Computed values

When HfS2 (R-3m) is calculated with r2SCAN+D3(BJ) (remark: without LO-TO splitting), the highest optical phonon frequency at Γ is 336 cm-1. In the lab, HfS2 (1T, P-3m1) shows a highest zone-centre phonon of 337.4 cm⁻¹ (single crystal, 300 K, Raman scattering).
We ran PET-OMat-S (machine-learned potential) on Zr2AuP (Amm2) and found that its cell volume per atom is 19.0 Å^3/atom.
When ScZrBi (P4/nmm) is calculated with N12, the formation energy is -0.50 eV per atom.
We ran r2SCAN meta-GGA on RuPt5 (C2/m) (remark: without LO-TO splitting) and found that its highest optical phonon frequency at Γ is 202 cm-1.
We ran GGA-PBEsol on Pb4HgSe2Te3 (R3m) and found that its electron effective mass m* is 0.17 m₀.
We ran HSE06 hybrid DFT on CuGa3P2Se2 (P-4m2) (remark: without LO-TO splitting) and found that its highest optical phonon frequency at Γ is 377 cm-1.
We ran MS0 on Ru3Sn2Si (Cmmm) and found that its DOS near EF (about ±0.2 eV) is 0.258 states/eV per atom.
We ran HSE06 hybrid DFT on Pb4Ir2Pt2C3N (Fmmm) (remark: without LO-TO splitting) and found that its highest optical phonon frequency at Γ is 974 cm-1.
When Heusler Co2MnGa (Fm-3m) (+0.8% axial strain in the [110] direction) is calculated with GGA-PBEsol, the minimum optical phonon frequency ω_min at the Γ point (imaginary modes negative) is 228.4 cm-1.
When CsNaPdH2 (I4mm) is calculated with mBJ, the directionally averaged hole effective mass (harmonic mean) is 0.921 m₀.
When InGaAl2Sb2As2 (Cm) is calculated with r2SCAN meta-GGA, the bulk modulus is 66 GPa.
When Fr2NaGaCl6 (Fm-3m) is calculated with PET-MAD-S 1.6 (machine-learned potential), the cell volume per atom is 28.2 Å^3/atom.
We ran r2SCAN+rVV10 on ZrSnS4 (P-3m1) (m/n superlattice, m = 1, n = 1) and found that its cell volume per atom is 22.9 Å^3/atom.
When L21 VFe2Al is calculated with GGA-PBEsol, the Poisson's ratio (Hill) is 0.243, the longitudinal sound speed in the polycrystalline material is 7.898 km/s, the shear sound speed (polycrystalline) is 4.601 km/s and the Debye temperature from elastic constants is 679.3 K.
When K2NaYI6 (R3) is calculated with r2SCAN+SOC, the formation energy is -1.76 eV per atom.
We ran GGA-PBEsol on Cs2HgClBr3 (Immm) ((100) biaxial strain, ε = +0.5%) and found that its strain energy is 0.189 meV atom⁻¹ and its mean in-plane stress σ∥ (positive = tensile) is 0.160 GPa.
When BaPd2 (P6/mmm) is calculated with HSE06 hybrid DFT, the cell volume per atom is 26.2 Å^3/atom.
We ran GGA-PBEsol on MnFeSi4 (P4/mmm) and found that its DOS near EF (about ±0.4 eV) is 0.541 states/eV per atom, its electron spin polarization in an energy window around EF is -8.48 % and its maximum local spin moment is 0.247 μ_B.
We ran BLYP on KSnH (Ama2) and found that its cell volume per atom is 30.6 Å^3/atom.
When NbGa (P21/m) is calculated with r2SCAN meta-GGA, the lattice parameter a is 3.547 Å, the b lattice parameter is 3.743 Å, the c lattice constant is 5.271 Å, the mass per unit volume is 8.195 g/cm³, the average nearest-neighbor distance ⟨dNN⟩ is 2.539 Å and the average distance from Nb to its 11 nearest neighbors is 2.909 Å.
We ran r2SCAN meta-GGA on ZrGa2In (P4/mmm) and found that its cell volume per atom is 18.9 Å^3/atom.
When GaAlB2Sb4 (Pmm2) (+3% biaxial strain in the (001) plane) is calculated with AM05, the computed E_gap is 0.00 eV.
We ran rVV10 on HgO (P3221) ((11-20) biaxial strain, ε = +4.5%) and found that its strain energy is 12.83 meV atom⁻¹ and its mean in-plane stress σ∥ (positive = tensile) is 2.610 GPa.
We ran r2SCAN meta-GGA on Ta8MnMo (P-1) and found that its DOS near EF (about ±0.2 eV) is 0.880 states/eV per atom.
We ran SCAN+rVV10 on ordered ZrTa0.5Nb2.5Se6 (P1) and found that its computed direct gap Eg,dir is 0.725 eV.
We ran GGA-PBEsol on AgPtNiZn (I-4m2) and found that its direction-averaged ρλ is 8.613 10⁻¹⁶ Ω m², its ρλ figure of merit for basal-plane transport is 8.555 10⁻¹⁶ Ω m², its bulk resistivity × MFP, c direction is 8.729 10⁻¹⁶ Ω m² and its Poisson's ratio (Hill) is 0.394.
When TaWNiCu (Pmmm) is calculated with r2SCAN meta-GGA (remark: without LO-TO splitting), the highest optical phonon frequency at Γ is 235 cm-1.
When ordered Zn0.25Cd0.75P2 (P1) is calculated with r2SCAN meta-GGA, the cell volume per atom is 22.4 Å^3/atom.
We ran HSE06+BSE on CaLu2SnO6 (R3) and found that its n at 589 nm including e–h interaction is 2.041.
We ran SevenNet-0 (machine-learned potential) on TiPd3Si8 (Pm-3m) (remark: without LO-TO splitting) and found that its highest optical phonon frequency at Γ is 246 cm-1.
We ran HISS on ZrTaFe2 (P4/mmm) and found that its computed E_gap is 0.00 eV.
We ran MACE-MPA-0 (machine-learned potential) on PbCd3TeSSe2 (Cm) (remark: without LO-TO splitting) and found that its highest optical phonon frequency at Γ is 222 cm-1.